First-principles data

We ran r2SCAN+rVV10 on HfMoNi$_6$ (P$\bar{6}$m2) and found that its cell volume per atom is 12 Å^3/atom.

We ran DFT-PBEsol on CaAg$_5$ (P6/mmm) (remark: without LO-TO splitting) and found that its top zone-centre optical mode is 225 cm⁻¹.

We ran DFT-PBEsol on LaCoSi$_2$ (Cmcm) and found that its magnetic moment per atom is 0.1 μ_B/atom.

When Ba$_2$SrSO$_6$ (Fm$\bar{3}$m) is calculated with DFT-r2SCAN (remark: without LO-TO splitting), the top zone-centre optical mode is 746 cm⁻¹.

When Ta$_5$ZrC$_3$ (P3m1) is calculated with MACE-MPA-0 (machine-learned potential), the cell volume per atom is 14 Å^3/atom.

When InGa$_3$SbAs$_3$ (Pm) is calculated with HISS, the theoretical E$_g$^dir is 0.983 eV.

When InGaN$_2$ (R3m) (under 16 GPa) is calculated with vdW-DF2, the theoretical E$_g$ is 0.6 eV. Experiment gives In0.5Ga0.5N (alloy, wurtzite, P63mc) a band gap of 1.75 eV (film, 295 K, optical absorption).

We ran DFT-PBEsol on Y$_4$AsN$_3$ (Pm$\bar{3}$m) and found that its bulk modulus B is 129 GPa.

When InAl3P2Sb2 (Cm) is calculated with BEEF-vdW, the cell volume per atom is 27 Å^3/atom.

We ran DFT-HSE06 on KAgTiF$_6$ (P312) and found that its cell volume per atom is 18 Å^3/atom.

We ran DFT-PBEsol on CuSnBi (F$\bar{4}$3m) (under 3 GPa) and found that its softest optical mode frequency at q = 0 (negative if unstable) is 97.57 cm⁻¹.

When Au$_2$CdI$_4$ (I$\bar{4}$2m) is calculated with r2SCAN+rVV10, the theoretical E$_g$^dir is 1.191 eV.